Computed values

Ga substituting for Co in CoNi3O4 [Cmmm] (1 in 4) was studied in r²SCAN (remark: doubtful: it includes the strain energy of another functional's geometry), where its substitutional energy equals -1.88 eV.
A sheet of GeS2 [P42/nmc] (1 layer) was studied in PBE+D3(BJ), where its valence band maximum below the vacuum level equals 5.62 eV.
Within LDA, a neutral native C interstitial (C_i) in TaNbCN [R3m] (28-atom supercell, referenced to the pure elements) (remark: doubtful: it includes the strain energy of another functional's geometry) is found to have an E_form of 4.27 eV.
A neutral C vacancy (V_C) (site 1 of 5) in ordered Ge0.2Si0.8C [P3m1] (40-atom supercell, referenced to the pure elements) was studied in PBE (remark: doubtful: it includes the strain energy of another functional's geometry), where its E_form equals 4.08 eV.
A neutral Ta vacancy (site 3 of 3) in TaNbN2 [Pm] (24-atom cell) was studied in PBE, where its mean density of states in a window of roughly ±0.4 eV centred on EF equals 0.253 states/eV per atom.
Within PBE, the (11-20) SnGe5 surface [P3m1] (4.2 Å thick hydrogen-passivated film) is found to have a calculated band gap of 1.60 eV.
Within PBEsol, the (10-11) Mo2N surface [R-3m] (7.4-Å-thick slab) is found to have a mean density of states in a window of roughly ±0.2 eV centred on EF of 0.661 states/eV per atom.
Within PBE, a neutral Hf vacancy (V_Hf) in ordered Hf0.5Ti0.5O2 [P2_1/m] (24-atom supercell, referenced to the pure elements) (remark: doubtful: it includes the strain energy of another functional's geometry) is found to have an E_form of 12.77 eV.
Within PBEsol, D023 ZrAl3 [I4/mmm] is found to have an enthalpy of formation of -0.51 eV/atom. Experiment gives it a formation enthalpy of -206.4 kJ/mol (D023 tetragonal (tI16), 298 K, solution calorimetry in liquid Al).
the (11-20) CsSbF6 surface [R-3] (3.8-Å-thick slab) was studied in PBE (remark: doubtful: it includes the strain energy of another functional's geometry), where its surface energy γ equals 0.06 J m-2.
Within LDA, Fe2Ni3 [R-3m] (remark: doubtful: it includes the strain energy of another functional's geometry) is found to have an enthalpy of formation of 0.09 eV/atom.
RuCoSi2 [P2_1] was studied in LDA, where its mean density of states in a window of roughly ±0.2 eV centred on EF equals 0.831 states/eV per atom and its maximum site-projected spin moment equals 0.001 μ_B.